Computed values

Crystal, Symmetry, Functional, Result, measured
CuAu-ordered Ga2PAs, -, GFN1-xTB (tight binding), "stiffness matrix element C44 41.55 GPa; Hill-averaged Poisson ratio 0.273; theoretical Vickers hardness (H_v, empirical model) 5.066 GPa; isotropic aggregate V_P 4.946 km/s; S-wave velocity of the polycrystalline material 2.763 km/s; Debye temperature from elastic wave velocities 321.2 K", -
Al2CoCu, I4/mmm, PET-OMat-S (machine-learned potential), stiffness matrix element C44 108.6 GPa; Hill-averaged Poisson ratio 0.300; isotropic aggregate V_P 6.278 km/s; S-wave velocity of the polycrystalline material 3.358 km/s; Debye temperature from elastic wave velocities 482.5 K, -
Ti2CsP2, I4/mmm, MACE-MPA-0 (machine-learned potential), stiffness matrix element C44 15.69 GPa; Hill-averaged Poisson ratio 0.274; isotropic aggregate V_P 3.865 km/s; S-wave velocity of the polycrystalline material 2.155 km/s; Debye temperature from elastic wave velocities 241.3 K, -
Zn3CdS2Se2, P3m1, PET-OMAD-S (machine-learned potential), stiffness matrix element C44 23.05 GPa, -
fcc gold, -, MS2, stiffness matrix element C44 36.57 GPa; Hill-averaged Poisson ratio 0.434; isotropic aggregate V_P 3.304 km/s; S-wave velocity of the polycrystalline material 1.127 km/s; Debye temperature from elastic wave velocities 148.7 K, "C44 42.3 GPa, Poisson's ratio 0.42, longitudinal speed of sound 3240 m/s (293 K, hard-drawn), transverse speed of sound 1200 m/s (293 K, hard-drawn), Debye temperature 170 K (approximate)"
Zr4BNS2, P-3m1, PET-OMat-S (machine-learned potential), stiffness matrix element C44 120.2 GPa, -
Al3Ga2P4As, R3m, GFN1-xTB (tight binding), "stiffness matrix element C44 32.10 GPa; Hill-averaged Poisson ratio 0.269; theoretical Vickers hardness (H_v, empirical model) 5.483 GPa; isotropic aggregate V_P 6.011 km/s; S-wave velocity of the polycrystalline material 3.380 km/s; Debye temperature from elastic wave velocities 400.2 K", -
Pt2Co2Fe, I4/mmm, MACE-MPA-0 (machine-learned potential), stiffness matrix element C44 104.5 GPa; Hill-averaged Poisson ratio 0.359; isotropic aggregate V_P 4.579 km/s; S-wave velocity of the polycrystalline material 2.145 km/s; Debye temperature from elastic wave velocities 304.0 K, -